r2SCAN meta-GGA gives orthorhombic Ir$_3$Rh$_2$Cu$_2$ (Imm2, No. 44) a density of 16.11 g/cm³, a mean distance to the nearest neighbour of 2.632 Å, a lattice constant a of 2.693 Å, a lattice constant b of 3.761 Å, a lattice constant c of 18.52 Å and a mean distance from Rh to its 12 nearest neighbours of 2.669 Å.
rev-vdW-DF2 gives Ge2BiSb3Te8 (Cm) a density of 6.431 g/cm³, a mean distance to the nearest neighbour of 2.989 Å, a lattice constant a of 28.59 Å, a lattice constant b of 4.266 Å, a lattice constant c of 7.396 Å and a β of the conventional cell of 94.95 °.
r2SCAN meta-GGA gives Zr3TiNb2Sb2 (I4mm) a density of 7.633 g/cm³, a mean distance to the nearest neighbour of 2.980 Å, a lattice constant a of 5.130 Å, a lattice constant c of 12.41 Å, a mean distance from Ti to its 10 nearest neighbours of 3.003 Å and a mean distance from Zr to its 10 nearest neighbours of 3.025 Å.
DFT (PBEsol) predicts that monoclinic CdHg$_{11}$S$_{12}$ (Pm, No. 6) has a density of 7.341 g/cm³, a mean distance to the nearest neighbour of 2.545 Å, a lattice constant a of 7.204 Å, a lattice constant b of 4.164 Å, a lattice constant c of 20.52 Å and a β of the conventional cell of 96.69 °.
rev-vdW-DF2 predicts that Te6AsP7 (Pm) has a density of 5.372 g/cm³, a mean distance to the nearest neighbour of 2.565 Å, a lattice constant a of 6.680 Å, a lattice constant b of 3.861 Å, a lattice constant c of 12.89 Å and a β of the conventional cell of 100.7 °.
r2SCAN meta-GGA gives cubic ZnCu (Fd$\bar{3}$m, No. 227) a density of 8.566 g/cm³, a mean distance to the nearest neighbour of 2.605 Å, a lattice constant a of 7.367 Å and a mean distance from Cu to its 12 nearest neighbours of 2.605 Å. When ZnCu (zhanghengite, Pm-3m) is measured, the density is 8.32 g/cm³ (calculated from X-ray cell).
r2SCAN meta-GGA gives LaLuRh5B4 (Fmm2) a density of 9.564 g/cm³, a mean distance to the nearest neighbour of 2.284 Å, a lattice constant a of 5.461 Å, a lattice constant b of 9.809 Å, a lattice constant c of 11.30 Å and a mean distance from La to its 21 nearest neighbours of 3.211 Å.
r2SCAN meta-GGA gives Mg2Y3ScPd6 (I4mm) a density of 7.260 g/cm³, a mean distance to the nearest neighbour of 2.873 Å, a lattice constant a of 4.798 Å, a lattice constant c of 19.85 Å, a mean distance from Sc to its 14 nearest neighbours of 3.108 Å and a mean distance from Y to its 14 nearest neighbours of 3.154 Å.
r2SCAN meta-GGA gives orthorhombic ZnGeSbP (I2$_1$2$_1$2$_1$, No. 24) a density of 5.043 g/cm³, a mean distance to the nearest neighbour of 2.448 Å, a lattice constant a of 5.726 Å, a lattice constant b of 5.805 Å, a lattice constant c of 11.52 Å and a mean distance from P to its 4 nearest neighbours of 2.401 Å.
r2SCAN meta-GGA gives tetragonal Nb$_4$N$_5$ (I4/m, No. 87) a density of 7.243 g/cm³, a mean distance to the nearest neighbour of 2.111 Å, a lattice constant a of 6.878 Å, a lattice constant c of 4.281 Å and a mean distance from Nb to its 6 nearest neighbours of 2.162 Å. In the lab, Nb4N5 (I4/m) shows a = 6.873, c = 4.298 Å (diffraction).
HSE06 hybrid DFT predicts that rhombohedral Cs$_3$Rb$_2$CuBiSb (R3m, No. 160) has a density of 4.563 g/cm³, a mean distance to the nearest neighbour of 3.345 Å, a lattice constant a of 6.413 Å, a lattice constant c of 29.55 Å, a mean distance from Sb to its nearest neighbour of 2.513 Å and a mean distance from Bi to its nearest neighbour of 2.608 Å.
r2SCAN meta-GGA gives hexagonal Pb$_5$GeSe$_6$ (P$\bar{6}$2m, No. 189) a density of 7.707 g/cm³, a mean distance to the nearest neighbour of 2.981 Å, a lattice constant a of 7.228 Å, a lattice constant c of 7.536 Å, a mean distance from Pb to its 6 nearest neighbours of 3.088 Å and a mean distance from Ge to its 6 nearest neighbours of 2.924 Å.
DFT (PBEsol) predicts that triclinic ordered CuTe$_{0.25}$Se$_{0.25}$S$_{0.5}$ (P1, No. 1) has a density of 5.883 g/cm³, a mean distance to the nearest neighbour of 2.281 Å, a lattice constant a of 5.261 Å, a lattice constant b of 7.667 Å, a lattice constant c of 8.650 Å and a mean distance from Te to its 4 nearest neighbours of 2.555 Å.
HSE06 hybrid DFT predicts that monoclinic Cu$_4$ScInAl$_2$S$_4$Se$_4$ (C2, No. 5) has a density of 4.391 g/cm³, a mean distance to the nearest neighbour of 2.343 Å, a lattice constant a of 7.905 Å, a lattice constant b of 11.16 Å, a lattice constant c of 7.816 Å and a β of the conventional cell of 90.53 °.
r2SCAN meta-GGA predicts that triclinic Ti$_3$Au$_3$Zn$_3$Al$_2$Ga (P$\bar{1}$, No. 2) has a density of 9.352 g/cm³, a mean distance to the nearest neighbour of 2.758 Å, a lattice constant a of 5.567 Å, a lattice constant b of 5.598 Å, a lattice constant c of 6.869 Å and a mean distance from Ga to its 12 nearest neighbours of 2.809 Å.
DFT (PBEsol) predicts that rhombohedral ordered Ge$_2$Sn$_{0.5}$Si$_{0.5}$N$_4$ (R3m, No. 160) has a density of 6.383 g/cm³, a mean distance to the nearest neighbour of 1.901 Å, a lattice constant a of 5.853 Å, a lattice constant c of 14.45 Å, a mean distance from Si to its 4 nearest neighbours of 1.826 Å and a mean distance from Sn to its 4 nearest neighbours of 2.102 Å.
r2SCAN meta-GGA gives orthorhombic TiNb$_5$Ge$_2$ (Amm2, No. 38) a density of 8.086 g/cm³, a mean distance to the nearest neighbour of 2.750 Å, a lattice constant a of 4.703 Å, a lattice constant b of 6.051 Å, a lattice constant c of 9.492 Å and a mean distance from Ti to its 11 nearest neighbours of 2.891 Å.
HSE06+D3 gives triclinic ordered BTe$_{0.75}$Se$_{0.25}$S (P1, No. 1) a density of 3.224 g/cm³, a mean distance to the nearest neighbour of 1.903 Å, a lattice constant a of 6.234 Å, a lattice constant b of 7.146 Å, a lattice constant c of 8.719 Å and a mean distance from Se to its nearest neighbour of 1.922 Å.
r²SCAN+D3(BJ) predicts that Cu4HfZrSe6 (Pm) has a density of 6.477 g/cm³, a mean distance to the nearest neighbour of 2.464 Å, a lattice constant a of 6.963 Å, a lattice constant b of 3.756 Å, a lattice constant c of 9.954 Å and a β of the conventional cell of 100.7 °.
DFT (PBEsol) gives La3CeCo2Ni2N2 (Fmmm) a density of 7.573 g/cm³, a mean distance to the nearest neighbour of 2.327 Å, a lattice constant a of 7.039 Å, a lattice constant b of 9.995 Å, a lattice constant c of 10.22 Å and a mean distance from La to its 2 nearest neighbours of 2.559 Å.
HSE06 hybrid DFT gives cubic CsAcCl$_4$ (Fd$\bar{3}$m, No. 227) a density of 3.983 g/cm³, a mean distance to the nearest neighbour of 3.077 Å, a lattice constant a of 14.96 Å and a mean distance from Cs to its 8 nearest neighbours of 3.452 Å.
r2SCAN meta-GGA predicts that hexagonal ZrPtAl (P$\bar{6}$2m, No. 189) has a density of 9.789 g/cm³ and a mean distance from Zr to its 11 nearest neighbours of 2.998 Å.
DFT (PBEsol) predicts that triclinic V$_9$Te$_2$Se$_6$ (P1, No. 1) has a density of 6.866 g/cm³, a mean distance to the nearest neighbour of 2.480 Å, a lattice constant a of 6.712 Å, a lattice constant b of 6.734 Å, a lattice constant c of 6.791 Å and a mean distance from Se to its 5 nearest neighbours of 2.496 Å.
r2SCAN meta-GGA predicts that Ti6AlPb (P-3m1) has a density of 6.178 g/cm³, a mean distance to the nearest neighbour of 2.850 Å, a lattice constant a of 5.852 Å, a lattice constant c of 9.450 Å and a mean distance from Pb to its 12 nearest neighbours of 2.946 Å.
r2SCAN meta-GGA gives monoclinic In$_5$NAs$_3$Sb (Cm, No. 8) a density of 5.849 g/cm³, a mean distance to the nearest neighbour of 2.480 Å, a lattice constant a of 22.07 Å, a lattice constant b of 4.214 Å, a lattice constant c of 5.919 Å and a β of the conventional cell of 105.4 °.
r2SCAN meta-GGA predicts that triclinic ordered CuGa$_2$S$_3$I$_{0.5}$Br$_{0.5}$ (P1, No. 1) has a density of 4.323 g/cm³, a mean distance to the nearest neighbour of 2.302 Å, a lattice constant a of 6.580 Å, a lattice constant b of 7.428 Å, a lattice constant c of 7.645 Å and a mean distance from Br to its 2 nearest neighbours of 2.458 Å.
r2SCAN meta-GGA predicts that orthorhombic Pd$_5$AuInBi (Immm, No. 71) has a density of 12.82 g/cm³, a mean distance to the nearest neighbour of 2.870 Å, a mean distance from In to its 12 nearest neighbours of 2.890 Å and a mean distance from Bi to its 12 nearest neighbours of 2.890 Å.
r2SCAN meta-GGA gives orthorhombic Co$_4$In$_3$Sn$_4$Pb (Amm2, No. 38) a density of 9.456 g/cm³, a mean distance to the nearest neighbour of 2.676 Å, a lattice constant a of 5.503 Å, a lattice constant b of 9.010 Å, a lattice constant c of 8.940 Å and a mean distance from In to its 4 nearest neighbours of 2.712 Å.
HSE06+D3 gives triclinic ordered In$_{0.75}$Al$_{0.125}$Ga$_{0.125}$Se$_{0.75}$S$_{0.25}$ (P1, No. 1) a density of 4.898 g/cm³, a mean distance to the nearest neighbour of 2.515 Å, a lattice constant a of 7.822 Å, a lattice constant b of 7.835 Å, a lattice constant c of 8.738 Å and a mean distance from Ga to its 4 nearest neighbours of 2.528 Å.
r2SCAN meta-GGA predicts that monoclinic Cu$_4$Zn$_2$SnPbS$_8$ (Pm, No. 6) has a density of 4.961 g/cm³, a mean distance to the nearest neighbour of 2.320 Å, a lattice constant a of 6.338 Å, a lattice constant b of 7.674 Å, a lattice constant c of 6.658 Å and a β of the conventional cell of 90.18 °.
HSE06 hybrid DFT gives Li4Sr4Bi3Sb (I4mm) a density of 5.403 g/cm³, a mean distance to the nearest neighbour of 3.069 Å, a lattice constant a of 6.795 Å, a lattice constant c of 15.00 Å, a mean distance from Bi to its 4 nearest neighbours of 2.936 Å and a mean distance from Sb to its 4 nearest neighbours of 2.892 Å.
r2SCAN meta-GGA gives monoclinic ordered Ba$_{1.5}$Sr$_{1.25}$Ca$_{0.25}$Mg (C2/m, No. 12) a density of 2.932 g/cm³, a mean distance to the nearest neighbour of 3.802 Å, a lattice constant a of 8.496 Å, a lattice constant b of 21.96 Å, a lattice constant c of 8.496 Å and a β of the conventional cell of 90.13 °.